Calculated properties

- Nowotny–Juza lithium zinc phosphide: r²SCANh a 5.705 angstrom; vs measured: a = 5.78 Å (antifluorite type)
- Rb4Ge(P2S6)2 (C2/c): r²SCANh theoretical bandgap energy 3.25 eV; vs measured: Rb4Ge(P2S6)2 (monoclinic): band gap = 3.0 eV
- Na₃MoO₄Cl (P4/nmm, tetragonal): HSE06+D3 mean atomic volume 15.8 Å³/atom; vs measured: volume = 16.66 Å³/atom (296 K, diffraction)
- Ga₄SnS₇ (Pc, monoclinic): PBE theoretical minimum direct band gap 2.33 eV; vs measured: band gap = 3.1 eV